1. Li4Ca2MgSi2N6 in C2/m: DFT (r2SCAN) E$_{f}$ -1.1 eV/atom
2. B$_{2}$CaO$_{5}$Sn in P1, #1, spin-paired calculation: DFT (r2SCAN) E$_{f}$ -2.4 eV/atom
3. PtPo2 in P-3m1: r²SCAN+rVV10 E$_{f}$ -0.3 eV/atom
4. ZrPtAu in Cmcm: DFT (r2SCAN) E$_{f}$ -1.0 eV/atom
5. BaIrP in P2$_{1}$3, #198: r²SCAN+rVV10 E$_{f}$ -1.1 eV/atom
6. FMg$_{2}$N in I4$_{1}$/amd, #141: DFT (r2SCAN) E$_{f}$ -2.0 eV/atom
7. O$_{5}$Pb$_{2}$Si in C2/c, #15: r²SCAN+rVV10 E$_{f}$ -1.9 eV/atom
8. CsGe$_{4}$LaRh$_{4}$ in P4/nmm, #129: DFT (r2SCAN) E$_{f}$ -0.7 eV/atom
9. RbSb$_{4}$SnTa$_{3}$ in P6/mmm, #191: r²SCAN+rVV10 E$_{f}$ -0.3 eV/atom
10. Mo$_{3}$S$_{7}$V in R3, #146: DFT (r2SCAN) E$_{f}$ -0.9 eV/atom
11. As$_{4}$KrO$_{6}$Xe in P1, #1: vdW-DF3-opt2 E$_{f}$ -1.1 eV/atom
12. BiLuO$_{4}$ in P2/m, #10: r²SCAN+rVV10 E$_{f}$ -2.0 eV/atom
13. BaCuSiSr in Pmmn, #59: DFT (r2SCAN) E$_{f}$ -0.3 eV/atom
14. O$_{8}$P$_{2}$Pb$_{2}$Sn in C2/c, #15: vdW-DF3-opt2 E$_{f}$ -2.0 eV/atom
15. Cu$_{3}$K$_{3}$SSe$_{2}$ in Cmcm, #63: r²SCAN+rVV10 E$_{f}$ -0.8 eV/atom
16. yttrium oxybromide in Pmmn, #59: DFT (r2SCAN) E$_{f}$ -3.2 eV/atom
17. LiPtSr in P6$_{3}$/mmc, #194: DFT (PBE) E$_{f}$ -0.6 eV/atom
18. ThUTe2 in P4/mmm: DFT (r2SCAN) E$_{f}$ -1.1 eV/atom
19. AlCe$_{2}$Ru$_{2}$ in Cmce, #64: DFT (r2SCAN) E$_{f}$ -0.5 eV/atom
20. CoGeMg in P4/nmm, #129: DFT (r2SCAN) E$_{f}$ -0.2 eV/atom
21. CuGaSiTe$_{4}$ in I$\bar{4}$, #82: r²SCAN+rVV10 E$_{f}$ -0.2 eV/atom
22. BaIr6B2 in P4/mmm: DFT (PBE) E$_{f}$ -0.1 eV/atom
23. MnNiZn in I4mm: DFT (r2SCAN) E$_{f}$ -0.2 eV/atom
24. AsS$_{2}$ in Pm, #6: r²SCAN+rVV10 E$_{f}$ 0.0 eV/atom
25. tantalum oxynitride in Pca2$_{1}$, #29: DFT (r2SCAN) E$_{f}$ -2.1 eV/atom
26. Na$_{4}$O$_{10}$Sn$_{3}$Zn$_{2}$ in Cm, #8: DFT (r2SCAN) E$_{f}$ -1.8 eV/atom
27. orthorhombic lanthanum scandate in Pnma, #62: r²SCAN+rVV10 E$_{f}$ -3.9 eV/atom
28. H$_{3}$LiMg in R3c, #161: DFT (r2SCAN) E$_{f}$ -0.3 eV/atom
29. AlMg$_{3}$P$_{3}$ in P2$_{1}$/c, #14: DFT (r2SCAN) E$_{f}$ -0.8 eV/atom
30. AuBiLa in P6$_{3}$/mmc, #194: DFT (PBE) E$_{f}$ -0.7 eV/atom
31. Ga$_{3}$Li$_{3}$Mg$_{2}$O$_{8}$ in R$\bar{3}$m, #166: DFT (r2SCAN) E$_{f}$ -2.4 eV/atom
32. Heusler Ni2TiGa in Fm-3m: DFT (r2SCAN) E$_{f}$ -0.6 eV/atom; vs experimental value: formation enthalpy = -170 kJ/mol (give or take 0.023, by high-temperature direct reaction calorimetry)